DFT results

1. W3TaS7Se (P3m1, trigonal), P_S (site 5 of 7), 4.76% P substitution: PBE+D3(BJ) lattice constant a 3.207 angstrom, length of lattice vector c 24.23 angstrom, mean dopant–neighbour distance over the 3 closest atoms 2.458 angstrom, ΔV/V (per-atom volumes) -0.066 %
2. Cr3Fe3Ge2 (P-6m2, hexagonal), neutral V_Cr, 24-atom host supercell: DFT (PBE) (remark: doubtful) average DOS within approximately ±0.4 eV of the Fermi level 1.039 states/eV per atom, degree of spin polarisation around EF -5.62 %, net spin magnetization integrated over the cell 15.55 μB, maximum site-projected spin moment 2.025 μB
3. LaIr2As2 (P4/nmm, tetragonal), (100) face, 4.3 Å thick: DFT (PBE) (remark: doubtful) average DOS within approximately ±0.2 eV of the Fermi level 0.747 states/eV per atom
4. PtNi2Al3 (Cmmm, orthorhombic), (100) face, 6.2 Å thick: DFT (PBEsol) average DOS within approximately ±0.2 eV of the Fermi level 0.460 states/eV per atom
5. Cu2SnS3 (Cc): DFT (PBE) (remark: doubtful: it includes the strain energy of another functional's geometry) ΔHf -0.28 eV per atom; vs experimental value: formation enthalpy = -263.8 kJ/mol (powder, measured enthalpy of 2CuS + SnS reaction)
6. TiCoCuAl (P4mm, tetragonal): DFT (PBE) average DOS within approximately ±0.2 eV of the Fermi level 0.704 states/eV per atom, Fermi-surface average of vF 2.994 10⁵ m/s
7. ordered CdSe0.2Te0.8 (R3m, rhombohedral), (010) face, 6.8 Å thick: SevenNet-l3i5 (machine-learned potential) surface energy γ 0.21 J m⁻²
8. ordered W0.5Mo0.5Te2 (Pmma, orthorhombic), free-standing 2D crystal, 1-layer: PET-OMat-S (machine-learned potential) (remark: doubtful: it includes the strain energy of another functional's geometry) ΔHf -0.18 eV per atom
9. Zr2Co2In (P4/mbm), (100) surface, 3.5 Å film: PET-OMat-S (machine-learned potential) surface energy γ 1.52 J m⁻²
10. ordered W0.5Mo0.5 (C2/m, monoclinic), (100) face, 8.9 Å thick: DFT (PBEsol) workfunction 4.80 eV
11. 4H-Ag (P63/mmc, hexagonal): DFT (PBE) V/N 17.9 A^3/atom; vs experimental value: volume = 18.04 Å³/atom (diffraction)
12. PtNiZn2 (Pmmm), (110) surface, 6.4 Å film: DFT (PBEsol) surface energy γ 1.63 J m⁻²
13. GdZnSi (P-6m2, hexagonal): DFT (PBEsol) magnetic moment 2.41 Bohr magnetons per atom
14. Mg3CuAg4 (C222, orthorhombic): DFT-LDA V/N 16.0 A^3/atom
15. Ti2IrNiGe2 (Pmn21, orthorhombic): DFT (PBE) lowest optical phonon frequency at Γ (imaginary shown as negative) 66.39 1/cm
16. In3Ga2As5 (Imm2), (100) surface, 6.3 Å film: PBE0 valence band maximum below the vacuum level 5.68 eV
17. LiCaN (Pnma), (010) surface, 7.3 Å film: HSE06@PBE calculated smallest direct gap 1.841 eV
18. α-Bi: DFT (PBE) V/N 36.7 A^3/atom; vs experimental value: volume = 35.07 Å³/atom (78 K, diffraction)
19. LaBi3Al4O12 (Im-3m, cubic): MACE-MPA-0 (machine-learned potential) highest Γ-point phonon frequency of the simulation cell 685.6 1/cm
20. HfGeTe4 (Cmc21, orthorhombic): r²SCANh calculated bandgap 0.71 eV; vs experimental value: optical gap = 0.6 eV (assuming an indirect gap, at room temperature, from a Tauc plot of absorption)
21. α-Si3N4, Ce_Si (site 2 of 2), 1-in-12 replacement: DFT (PBE) lattice constant a 8.003 angstrom, length of lattice vector c 5.700 angstrom, mean dopant–neighbour distance over the 4 closest atoms 2.162 angstrom, ΔV/V (per-atom volumes) 6.376 %
22. TiNbSi4 (F222, orthorhombic), (110) face, 6.2 Å thick: DFT (PBEsol) surface energy γ 2.69 J m⁻²
23. BaZrO2 (R3m, rhombohedral), (11-20) face, 3.7 Å thick: DFT (PBE) workfunction 2.24 eV
24. GaScO3 (C2/m, monoclinic), (001) face, 11.7 Å thick: DFT (PBE) surface energy γ 1.37 J m⁻²
25. RbMoRuAs2 (I-4m2, tetragonal): DFT (PBE) average DOS within approximately ±0.2 eV of the Fermi level 0.604 states/eV per atom
26. NiFe (R-3m), (10-11) surface, 6.4 Å film: DFT (PBEsol) workfunction 4.74 eV
27. NiCu4 (C2/m, monoclinic), (001) face, 10.9 Å thick: r²SCAN+rVV10 average DOS within approximately ±0.2 eV of the Fermi level 0.466 states/eV per atom
28. Ru, (10-10) face, 7.0 Å thick: DFT (PBEsol) average DOS within approximately ±0.2 eV of the Fermi level 1.413 states/eV per atom
29. NaCl-type MgSe, neutral O_i, 32-atom host supercell: HSE06 hybrid DFT calculated largest spacing between adjacent energy levels near the Fermi level 2.721 eV, calculated highest occupied to lowest unoccupied eigenvalue gap 2.721 eV; vs experimental value: undoped MgSe (zinc blende, F-43m): band gap = 4.05 eV (300 K)
30. YScInN3 (I4mm): r2SCAN meta-GGA V/N 13.0 A^3/atom
31. InSb, film with its surfaces parallel to the (110) planes, ca. 11 Å thick: DFT (PBEsol) CBM depth below vacuum 4.00 eV
32. WMo2 (Fmmm, orthorhombic): DFT (PBE) (remark: doubtful: it includes the strain energy of another functional's geometry) ΔHf 0.01 eV per atom